DFT results

Compound  Space group  System  expt.  Theory  Remark  Result
Sn2SSe3  P-3m1  at 1 GPa  -  PBE+D3(BJ)  -  effective mass of electrons 0.26 m₀
BaPbHf2O6  P4/mmm  -  -  DFT (LDA)  -  effective mass of electrons 0.85 m₀
GeHfNiSi  Pm  biaxially strained by -1.2% in the (001) plane  -  DFT-PBEsol  -  calculated band gap E_g 0.0 eV
AgHgIn6  P-6m2  biaxially strained by -1% in the (0001) plane  -  DFT-PBEsol  -  average DOS within approximately ±0.2 eV of the Fermi level 0.407 states/eV per atom; E(ε) − E(0) 1.297 meV atom⁻¹; average in-plane stress (σ_xx + σ_yy)/2 (tensile > 0) -0.764 GPa
ZnS (zinc(II) sulfide)  P3m1  -  ZnS (phase not stated): electron mass = 0.28 m_e (300 K)  DFT-PBE  -  effective mass of electrons 0.17 m₀
cubic ferrosoferric oxide  -  ε_[001] = +2%, uniaxial  unstrained Fe3O4 (Fd-3m): volume = 10.57 Å³/atom (293 K, diffraction)  DFT-PBEsol  -  volume per atom 10 Å³/atom
Zr2P2ClBr  -  sheet, +2% biaxial strain in its plane  -  DFT-r2SCAN  -  calculated band gap E_g 0.6 eV
beta-tin(IV) nitride  P6_3/m  -  -  DFT-PBE  doubtful: the gap is so narrow that the bands may be inverted  effective mass of electrons 0.09 m₀
TiZn8Zr3  R3m  ε_[0001] = +1.5%, uniaxial  -  CHGNet 0.3.0 (machine-learned potential)  -  E(ε) − E(0) 0.662 meV atom⁻¹; uniaxial stress (+ tensile, − compressive) 0.869 GPa
AlBi2FeO6  Fm-3m  -  -  PET-OMat-S (machine-learned potential)  -  volume per atom 11 Å³/atom
TaNbSb2  Imm2  -  -  DFT-PBEsol  -  ΔE_f -0.1 eV atom⁻¹
La2O6PbSn  R3  -  -  rSCAN  doubtful: it includes the strain energy of another functional's geometry  ΔE_f -2.6 eV atom⁻¹
AlCuGa  F-43m  -  -  SevenNet-l3i5 (machine-learned potential)  without LO-TO splitting  highest Γ-point phonon frequency 232 cm⁻¹
anatase HfO2  I41/amd  -1% biaxial strain in the (001) plane  unstrained HfO2 (P21/c): volume = 11.53 Å³/atom (diffraction)  MACE-MPA-0+D3(BJ) (machine-learned potential)  -  volume per atom 14 Å³/atom
GaInS2  -  two-dimensional (2D) nanosheet, ε_biax = -3% in plane  -  DFT-r2SCAN  -  calculated band gap E_g 2.7 eV
AsBrMg2  R3m  -  -  PBE+D3(BJ)  -  compression modulus 30 GPa
CoSnH3  Cmcm  -1.5% uniaxial strain along [001]  -  PBE+D3(BJ)  -  average DOS within approximately ±0.2 eV of the Fermi level 0.388 states/eV per atom; E(ε) − E(0) 0.754 meV atom⁻¹; uniaxial stress (+ tensile, − compressive) -1.413 GPa
Re3S5Se  -  two-dimensional (2D) nanosheet  -  DFT-PBEsol  -  ⟨d_NN⟩ 2.380 Å; geometric thickness (center to center of the outermost atoms) 3.353 Å; cell parameter a 3.088 Å; cell length b 16.79 Å; ⟨d_NN⟩ (Re site, 6-fold coordination) 2.414 Å
Cs2NbS6Ta  Fm-3m  -  -  PET-MAD-S 1.6+D3(BJ) (machine-learned potential)  -  ΔE_f -1.3 eV atom⁻¹
Hf3O8Zr  P-4m2  biaxially strained by +1.6% in the (110) plane  -  DFT (LDA)  -  cell parameter a 3.553 Å; cell parameter along the c axis 10.33 Å; D_calc 9.613 g cm⁻³; ⟨d_NN⟩ 2.055 Å; distance from hafnium to the closest atom in its first coordination shell 2.052 Å; longest center-to-vertex distance in the Hf coordination polyhedron 2.355 Å
Sr3In3Si2TaO14  P321  -  -  DFT-r2SCAN  -  volume per atom 14 Å³/atom
Heusler MnPd2Ge  Fm-3m  +3% biaxial strain in the (001) plane  unstrained MnPd2Ge (L21, Fm-3m): saturation moment per atom = 0.8 μB (spontaneous magnetisation at 4.2 or 5 K)  TPSS  -  net magnetization 1.0 Bohr magnetons per atom
L10 GaTi  P4/mmm  ε_[001] = +2.4%, uniaxial  -  DFT-r2SCAN  without LO-TO splitting  highest Γ-point phonon frequency 258 cm⁻¹
B20 manganese silicide  -  (001) biaxial strain, ε_∥ = +1%, ε_⊥ = 0  unstrained MnSi (P213): saturation moment per atom = 0.2 μB (magnetization measurement)  DFT-PBEsol  -  net magnetization 0.5 Bohr magnetons per atom